crystal & space group & system & method & remark & result & observed \\
\hline
RbPb2I5 & I4/mcm & +1.5% biaxial strain in the (110) plane & GGA-PBEsol & - & strain component in the direction normal to (110) -0.593 % & - \\
NiAs$_2$O$_4$ & P4$_2$/mbc & - & r²SCAN & - & maximum local spin moment 1.680 μ_B & - \\
TiSrO$_2$Se & Pmm2 & - & revTPSS & - & volume per atom 17.8 A^3/atom & - \\
Cs$_3$NaH$_4$ & Pmmm & - & PET-OMat-S (machine-learned potential) & - & volume per atom 28.7 A^3/atom & - \\
Al2SeS & P-6m2 & +1.6% biaxial strain in the (0001) plane & GGA-PBEsol & - & calculated E$_g$ (direct) 1.886 eV & - \\
AlGa$_2$N$_2$As & P3m1 & uniaxial strain ∥ [11$\bar{2}$0]: +3.6% & GGA-PBEsol & - & a 3.371 Å; lattice parameter c 8.623 Å; volumetric mass density 5.172 g cm⁻³; average nearest-neighbor distance 2.005 Å; shortest N nearest-neighbour distance 1.898 Å; first-shell N bond distance (max.) 2.055 Å & - \\
half-Heusler PtScSb & - & - & SevenNet-0 (machine-learned potential) & - & volume per atom 21.7 A^3/atom & - \\
IGZO & R3m & biaxial ε$_∥$ = +1.5%, (0001) plane & PET-OMAD-S (machine-learned potential) & - & strain energy 4.074 meV atom⁻¹; ⟨σ$_∥$⟩ (tension positive) 3.658 GPa & - \\
AlInP$_2$ & P3m1 & with the lattice vectors of InGaP$_2$ & optB88-vdW & - & calculated E$_g$ (direct) 1.268 eV & Al0.5In0.5P (alloy, F-43m): smallest direct gap = 2.69 eV (film, 5 K) \\
RhMn$_3$N & Pm$\bar{3}$m & - & GGA-PBEsol & doubtful: a missing or small moment may come from starting with too little spin, or none & density of states within about 0.2 eV of the Fermi energy 1.270 states/eV per atom & - \\
MnW & Cmm2 & - & SCAN & doubtful: it includes the strain energy of another functional's geometry & formation energy per atom 0.24 eV atom⁻¹ & - \\
iron(III) chloride & - & ultrathin sheet & HSE & not the ground state & calculated band-gap energy 2.86 eV & - \\
Ru$_2$Cu$_3$NaS$_6$ & C2/m & - & GGA-PBE & - & shortest Na nearest-neighbour distance 2.800 Å; first-shell Na bond distance (max.) 2.867 Å & - \\
InSbSe$_3$ & R3m & at a pressure of 8 GPa & DFT-LDA & - & density of states within about 0.2 eV of the Fermi energy 0.369 states/eV per atom & - \\
SnGe$_3$Si$_{12}$ & Cm & biaxial ε$_∥$ = +2.4%, (100) plane & PET-MAD-S 1.6 (machine-learned potential) & - & volume per atom 22.1 A^3/atom & - \\
hcp Al & P63/mmc & +0.5% biaxial strain in the (0001) plane & r²SCAN & - & volume per atom 16.0 A^3/atom & unstrained Al (Fm-3m): volume = 16.60 Å³/atom (diffraction) \\
NiCo$_4$Si$_{10}$ & C2/m & uniaxial strain ∥ [010]: -3.6% & r²SCAN & - & volume per atom 12.4 A^3/atom & - \\
4H-Ge & P63/mmc & +2.4% biaxial strain in the (0001) plane & GGA-PBEsol & - & calculated band-gap energy 0.00 eV & - \\
scandium aluminate & R32 & uniaxial strain ∥ [0001]: +2.4% & GGA-PBE & - & CBM effective mass 1.76 mₑ & - \\
Sn$_5$CuO$_6$ & P4mm & biaxial ε$_∥$ = -1.2%, (001) plane & rev-vdW-DF2 & - & density of states within about 0.4 eV of the Fermi energy 0.135 states/eV per atom; strain energy 3.128 meV atom⁻¹; ⟨σ$_∥$⟩ (tension positive) -2.337 GPa & - \\
Mg$_3$SSe$_2$ & P3m1 & - & SevenNet-0 (machine-learned potential) & - & shear modulus (VRH average) 17.30 GPa; modulus of elasticity (Hill average) 46.33 GPa; C$_{11}$ 75.41 GPa; C$_{12}$ 35.84 GPa; C$_{13}$ 30.41 GPa; C$_{33}$ 88.73 GPa & - \\
VBaO$_2$S & Pmm2 & ε = +2.25% along [010], all other strain components zero & r²SCAN & - & density of states within about 0.2 eV of the Fermi energy 0.283 states/eV per atom; spin polarization P close to the Fermi level 99.59 %; maximum local spin moment 1.011 μ_B & - \\
AlBN$_2$ & P$\bar{3}$m1 & at a pressure of 1.5 GPa & revPBE+D3(BJ) & - & volume per atom 10.9 A^3/atom & - \\
InAlN2 & Pmc21 & +2.4% biaxial strain in the (001) plane, other dimensions held & PET-OMat-S (machine-learned potential) & - & lowest zone-center optical phonon frequency (negative if imaginary) 95.50 cm⁻¹ & - \\